Q: What does DFT (PBE) give for zinc-blende Si₀.₅Ge₀.₅ (remark: without LO-TO splitting)?
A: The maximum zone-center phonon frequency (no LO-TO splitting) is 401 1/cm.
Experiment gives Si0.5Ge0.5 (diamond-type random alloy, Fd-3m) a highest zone-centre phonon of 490 cm⁻¹ (film, 300 K, Raman scattering).

Q: What does DFT (PBEsol) give for a two-dimensional crystal of ordered InSe₀.₅S₀.₅ (isotropic in-plane strain of -1.2%) (remark: without LO-TO splitting)?
A: The maximum zone-center phonon frequency (no LO-TO splitting) is 284 1/cm.

Task: estimate the PET-MAD-S 1.6 (machine-learned potential) result for In₄AsN₃ (space group P-43m) (uniaxially strained by +2.25% along [111]) (remark: without LO-TO splitting).
Answer: maximum zone-center phonon frequency (no LO-TO splitting) 476 1/cm

Q: What does optB88-vdW give for Sn₂CGe (space group P-4m2) (remark: without LO-TO splitting)?
A: The maximum zone-center phonon frequency (no LO-TO splitting) is 463 1/cm.

Task: estimate the DFT (PBEsol) result for cobalt nickel silicide (CoNi₄Si₁₀) (space group Immm) (remark: without LO-TO splitting).
Answer: maximum zone-center phonon frequency (no LO-TO splitting) 418 1/cm

Q: What does PET-OMAD-S (machine-learned potential) give for Cd4Zn2S5Te (space group P3m1) (at 0.5 GPa) (remark: without LO-TO splitting)?
A: The maximum zone-center phonon frequency (no LO-TO splitting) is 326 1/cm.

Task: estimate the PET-MAD-S 1.6 (machine-learned potential) result for a two-dimensional crystal of gallium antimonide (GaSb) (same cell size and shape as AlSb) (remark: without LO-TO splitting).
Answer: maximum zone-center phonon frequency (no LO-TO splitting) 199 1/cm

Task: estimate the PET-OMAD-S (machine-learned potential) result for ordered AlAs₀.₂₅Sb₀.₇₅ (space group Amm2) (remark: without LO-TO splitting).
Answer: maximum zone-center phonon frequency (no LO-TO splitting) 349 1/cm

Task: estimate the DFT (PBE) result for potassium mercury antimonide (KHgSb) (space group P6₃/mmc) (remark: without LO-TO splitting).
Answer: maximum zone-center phonon frequency (no LO-TO splitting) 120 1/cm

Task: estimate the r2SCAN meta-GGA result for L12 TiPt3 (space group Pm-3m) (+2.4% biaxial strain in the (001) plane) (remark: without LO-TO splitting).
Answer: maximum zone-center phonon frequency (no LO-TO splitting) 170 1/cm

Q: What does rev-vdW-DF2 give for ordered W₀.₅Mo₀.₅Se₂ (space group P-6m2) (under biaxial strain of -0.8% in the (0001) plane) (remark: without LO-TO splitting)?
A: The maximum zone-center phonon frequency (no LO-TO splitting) is 345 1/cm.

Q: What does PET-MAD-S 1.6 (machine-learned potential) give for lithium palladium antimonide (Li₂PdSb) (space group F-43m) (remark: without LO-TO splitting)?
A: The maximum zone-center phonon frequency (no LO-TO splitting) is 361 1/cm.